1. monoclinic yttrium pyrogermanate (Y2Ge2O7) (space group P21/m): SOGGA11 (remark: doubtful: it includes the strain energy of another functional's geometry) formation energy -2.27 eV/atom
2. cubic PdAlSn (space group F-43m): DFT-HSE06 DOS near EF (about ±0.2 eV) 0.273 states/eV per atom, avg. Fermi velocity vF 12.26 10⁵ m/s, isotropic shear modulus μ (Hill approximation) 33.36 GPa, Young's modulus E in the Hill approximation 90.70 GPa, C11 144.4 GPa, C12 89.01 GPa
3. tetragonal InPS4 (space group I-4), +1% [001] uniaxial strain: DFT-r2SCAN theoretical electronic band gap 2.89 eV [experimental value: unstrained InPS4 (I-4): band gap 3.44 eV]
4. trigonal MgBe5S2Te4 (space group P3m1): DFT-r2SCAN lowest optical phonon frequency at Γ (imaginary shown as negative) 32.47 cm^-1
5. orthorhombic MgFe2O3 (space group Immm): PBEsol+DMFT theoretical electronic band gap 3.00 eV
6. tetragonal YScPt (space group P4/nmm): DFT-HSE06 formation energy -1.02 eV/atom
7. rhombohedral Mg2SeTe (space group R-3m): DD-RSH-CAM theoretical electronic band gap 1.20 eV
8. orthorhombic CdZn4S4Se (space group Imm2): DFT-PBEsol K0 72 GPa
9. VTa4NbC6 (space group P3m1): DFT-PBEsol average volume per atom 10.6 Å³/atom
10. cubic rubidium hexafluorotantalate (RbTaF6) (space group Fm-3m), +2% [001] uniaxial strain: DFT-HSE06 theoretical Eg (direct) 8.786 eV
11. rhombohedral CdZnIn4O8 (space group R3m), +0.8% equibiaxial strain in (0001): DFT-r2SCAN lowest optical phonon frequency at Γ (imaginary shown as negative) 78.20 cm^-1
12. cubic CoNi3Si8 (space group Pm-3m), -1.5% [110] uniaxial strain: DFT-HSE06 DOS near EF (about ±0.4 eV) 0.105 states/eV per atom